DFT results

Ga2TeSe in R3m by LDA => lowest zone-center optical phonon frequency (negative if imaginary) 50.62 cm⁻¹
hexagonal CdSe by PBEsol => Hill shear modulus 14.81 GPa, Hill Young's modulus EH 40.58 GPa, elastic stiffness c11 72.94 GPa, elastic stiffness c12 44.45 GPa, elastic stiffness c13 37.95 GPa; vs measured: shear modulus 15.3 GPa, Young's modulus 41 GPa (polycrystal, 298 K), C11 74.1 GPa, C12 46.09 GPa (single crystal, 298 K), C13 38.9 GPa (hexagonal, single crystal, 298 K)
CuAu-ordered GaAlN2 in P-4m2, -1.5% uniaxial strain along [001] by revTPSS => ΔE vs. the undeformed cell 1.263 meV per atom, σ (uniaxial, tension positive) -2.288 GPa
Zr3S4Se2 in P3m1 by LDA => atomic volume 22 Å^3/atom
tetragonal YGdV2O6 in P4/mmm, #123, lattice fixed to that of LaGdV2O6 by PBE => density of electronic states g(E) within roughly 0.2 eV on either side of the Fermi level 0.871 states/eV per atom, maximum site-projected spin moment 6.635 Bohr magnetons
polar orthorhombic ZrO2, -2.4% equibiaxial strain in (100) by PBE => atomic volume 11 Å^3/atom; vs measured: unstrained ZrO2 (Pca21): volume 11.28 Å³/atom (diffraction)
monoclinic TaVMoO8 in Cm, #8, -2% [001] uniaxial strain by r2SCAN => directionally averaged hole effective mass (harmonic mean) 2.249 m₀, ΔE vs. the undeformed cell 2.216 meV per atom, σ (uniaxial, tension positive) -2.728 GPa
trigonal In2AlSbAs2 in P3m1, #156 by PBEsol => atomic volume 28 Å^3/atom
trigonal LiCaGaAs2 in P3m1, #156 by PBE+D3 (remark: doubtful) => Hill shear modulus 33.04 GPa, Hill Young's modulus EH 81.21 GPa, elastic stiffness c11 94.93 GPa, elastic stiffness c12 31.20 GPa, elastic stiffness c13 25.49 GPa, elastic stiffness c33 95.69 GPa
MoTa2VO8 in Cm, -1% biaxial strain in the (001) plane by PBE => longest Mo–X distance (X = first-shell neighbor) 1.772 angstrom, out-of-plane strain normal to (001) 0.909 %
SiGeN2O in Cc, +2% uniaxial strain along [100] by PBE+D3(BJ) (remark: doubtful) => directionally averaged hole effective mass (harmonic mean) 3.621 m₀
Ta3NbO10 in Pmm2 by PET-OMat-S (machine-learned potential) => atomic volume 13 Å^3/atom
orthorhombic ordered Cd0.25Zn0.75Te in Amm2, #38, +2.4% axial strain along [001] at fixed cross-section by PBE => calculated Eg^dir 0.717 eV
orthorhombic YHf2Zr in Pmm2, #25, +3.6% axial strain along [001] at fixed cross-section by PW91 => density of electronic states g(E) within roughly 0.2 eV on either side of the Fermi level 0.889 states/eV per atom, ⟨vF⟩ 2.730 10⁵ m/s
monoclinic WPtS2Se2 in P2/m, #10 by rVV10 => E_f -0.3 eV atom⁻¹
Rb2WCl6 in Fm-3m by RPBE => density of electronic states g(E) within roughly 0.2 eV on either side of the Fermi level 1.353 states/eV per atom
monoclinic ordered Hf0.25Zr0.25Ti0.5Si in Pm, #6, +3.6% (001) biaxial strain, out-of-plane dimension fixed by PW91 => density of electronic states g(E) within roughly 0.2 eV on either side of the Fermi level 0.309 states/eV per atom
monoclinic Al3Ga3P2As4 in Cm, #8 by GFN1-xTB (tight binding) (remark: without LO-TO splitting) => highest-frequency Γ mode without LO–TO splitting 386 cm⁻¹
B2 TlCl by LDA => directionally averaged hole effective mass (harmonic mean) 0.293 m₀; vs measured: hole mass 0.58 m_e (along [100], polaron mass, X point, parallel to 100, cyclotron resonance)
trigonal ordered Hg0.5Zn0.5S in P3m1, #156 by PBE+D3(BJ) => bulk modulus 63 GPa
LiBiGe2P4 in I-4 by PET-OMat-S (machine-learned potential) => elastic stiffness c11 81.02 GPa, elastic stiffness c12 50.59 GPa, elastic stiffness c13 32.30 GPa, elastic stiffness c33 50.66 GPa, elastic stiffness c44 -9.04 GPa
beta-Si3N4 in P63/m, #176, -1.6% equibiaxial strain in (0001) by RPBE => ⟨ε∞⟩ 4.200; vs measured: unstrained Si3N4 (P63/m): electronic permittivity 4
orthorhombic GeSb2SeTe3 in Imm2, #44, external pressure of 3 GPa by HSE03 => calculated E_gap 0.0 eV
hexagonal TaVN2 in P-6m2, #187 by PBEsol (remark: without LO-TO splitting) => highest-frequency Γ mode without LO–TO splitting 652 cm⁻¹
tetragonal ScAgTi2O6 in I-42m, #121 by PBE+U => calculated E_gap 1.5 eV
tetragonal GeSi2 in I-4m2, #119 by PBEsol => calculated E_gap 0.4 eV
orthorhombic ordered W0.75Mo0.25Se2 in Imm2, #44, -1.5% equibiaxial strain in (010) by PBE => directionally averaged hole effective mass (harmonic mean) 0.921 m₀
cubic Co3Te4 in Fd-3m, #227, +3% equibiaxial strain in (001) by PBE => density of electronic states g(E) within roughly 0.4 eV on either side of the Fermi level 0.705 states/eV per atom, maximum site-projected spin moment 0.000 Bohr magnetons, average in-plane stress (tensile positive) 3.502 GPa, degree of spin polarisation around EF -7.50 %
monoclinic RuNiSi2 in P21, #4, +1.6% (100) biaxial strain, out-of-plane dimension fixed by PET-OMat-S (machine-learned potential) => ΔE vs. the undeformed cell 8.996 meV per atom, average in-plane stress (tensile positive) 6.995 GPa
WS2, ultrathin sheet by WC => calculated E_gap 1.9 eV
HfTiZr2O8 in I-42m by PBE => directionally averaged hole effective mass (harmonic mean) 1.679 m₀
Pd4GeSi in C2/m, at 6 GPa by PBEsol => cell length a 7.079 angstrom, b lattice parameter 3.900 angstrom, c-axis lattice parameter 7.113 angstrom, density ρ 9.645 g/cm3, average distance from each atom to its closest neighbor 2.421 angstrom, average of the 10 shortest interatomic distances from the Pd site 2.680 angstrom